Computed values

- zinc-blende CuO, +1.2% uniaxial strain along [110]: LDA (remark: without LO-TO splitting) top zone-centre optical mode 384 cm-1; vs measured: unstrained CuO (monoclinic tenorite, C2/c): highest zone-centre phonon 633.5 cm⁻¹ (powder, in situ Raman)
- CaMg2Se3 [Immm]: PBEsol theoretical direct band gap 2.167 eV
- triclinic CaZrPbO<sub>5</sub> (calcium zirconium lead oxide) [P-1]: r2SCAN orientationally averaged effective hole mass (harmonic average) 2.320 m0, maximum phonon frequency at Γ (simulation cell) 703.7 cm-1
- Zr2InN [R3m]: r2SCAN cell volume per atom 17.5 Å³ per atom
- Li3PSe3S [Cm]: rSCAN (remark: doubtful: it includes the strain energy of another functional's geometry) E<sub>form</sub> -0.93 eV/atom
- AlNi2 [I4/mmm]: r2SCAN ρ 7.100 g/cm^3, average nearest-neighbor distance 2.431 angstrom, unit-cell parameter a 2.801 angstrom, lattice constant c 8.606 angstrom, average distance from the Ni site to its 14 nearest neighbors 2.610 angstrom
- tetragonal PbTiO<sub>3</sub> [P4mm], +2.25% shear strain between [001] and [100]: PBEsol strain-induced change in total energy 1.101 meV atom⁻¹, shear stress component 1.241 GPa
- cubic NaKInGaF<sub>6</sub> [F-43m], +3% shear strain between [001] and [110]: HSE06 theoretical VBM–CBM gap 5.11 eV
- orthorhombic Li<sub>2</sub>O (lithium oxide) [Pnma]: PBE0 theoretical VBM–CBM gap 8.24 eV; vs measured: Li2O (Fm-3m): optical gap 6.6 eV (optical absorption)
- cubic intermetallic ZrNi<sub>4</sub>In [F-43m]: LDA E<sub>form</sub> -0.45 eV/atom
- monoclinic Sc<sub>3</sub>In<sub>3</sub>Ga<sub>2</sub>N<sub>8</sub> (scandium indium gallium nitride) [P2/m], +2.4% biaxial strain in the (010) plane, other dimensions held: PBEsol (remark: doubtful: two programs disagree under PBEsol) strain-induced change in total energy 17.86 meV atom⁻¹
- rock-salt SrO [Fm-3m], +0.5% uniaxial strain along [110]: HSE06 theoretical VBM–CBM gap 4.76 eV; vs measured: unstrained SrO (Fm-3m): band gap 5.8 eV
- ZrS2 [R-3m]: HSEsol theoretical VBM–CBM gap 1.48 eV; vs measured: ZrS2 (C6, P-3m1): band gap 1.68 eV (indirect)
- Cd5SeTe4 [R3m], -2% biaxial strain in the (0001) plane: r2SCAN0 theoretical VBM–CBM gap 2.08 eV; vs measured: unstrained Cd5SeTe4 (alloy, F-43m): band gap 1.43 eV (photoluminescence)
- monoclinic Si [C2/m], +1.5% biaxial strain in the (001) plane: r2SCAN cell volume per atom 21.3 Å³ per atom; vs measured: unstrained Si (Fd-3m): volume 20.02 Å³/atom (298 K, diffraction)
- orthorhombic intermetallic SrCuZn<sub>2</sub>Sn [Imm2]: r2SCAN cell volume per atom 21.0 Å³ per atom
- orthorhombic Ta<sub>2</sub>O<sub>5</sub> (tantalum oxide) [Pmmn], -1% biaxial strain in the (001) plane: r2SCAN unit-cell parameter a 3.798 angstrom, cell length b 12.87 angstrom, lattice constant c 3.901 angstrom, ρ 7.695 g/cm^3, average nearest-neighbor distance 1.882 angstrom, smallest first-neighbour distance of oxygen 1.836 angstrom; vs measured: unstrained Ta2O5 (orthorhombic): density 8.02 g/cm³ (theoretical density)
- cubic Sr<sub>6</sub>SnS<sub>8</sub> (strontium tin sulfide) [Fm-3m]: PET-MAD-S 1.6 (machine-learned potential) isotropic shear modulus μ (Hill approximation) 30.90 GPa, modulus of elasticity (Hill average) 76.40 GPa, elastic tensor component C<sub>11</sub> 103.6 GPa, elastic tensor component C<sub>12</sub> 20.59 GPa, elastic tensor component C<sub>44</sub> 25.32 GPa, ν (Hill average) 0.236
- tetragonal intermetallic TaRhNiLi [I-4m2], on the lattice of TaRhNiCu: r2SCAN N(E) within ~0.2 eV of E<sub>F</sub> 0.516 states/eV per atom, mean Fermi velocity ⟨v<sub>F</sub>⟩ 4.517 10⁵ m/s, maximum local spin moment 0.000 μB
- monoclinic MgB<sub>2</sub>O<sub>4</sub> [C2/c]: HSE06 (remark: doubtful: it includes the strain energy of another functional's geometry) E<sub>form</sub> -2.67 eV/atom
- trigonal Na<sub>3</sub>In<sub>2</sub>GaO<sub>6</sub> (sodium indium gallium oxide) [P-31m], -2% uniaxial strain along [0001]: MACE-MPA-0 (machine-learned potential) cell volume per atom 12.2 Å³ per atom
- tetragonal intermetallic LaAu<sub>2</sub>Pb<sub>2</sub> [I4/mmm]: HSEsol cell volume per atom 25.7 Å³ per atom
- rhombohedral MgZn<sub>4</sub>Se<sub>3</sub>Te<sub>2</sub> [R3m]: PET-MAD-S 1.6 (machine-learned potential) (remark: without LO-TO splitting) top zone-centre optical mode 315 cm-1
- Y2OsAgC [P4/mmm]: HISS theoretical VBM–CBM gap 0.00 eV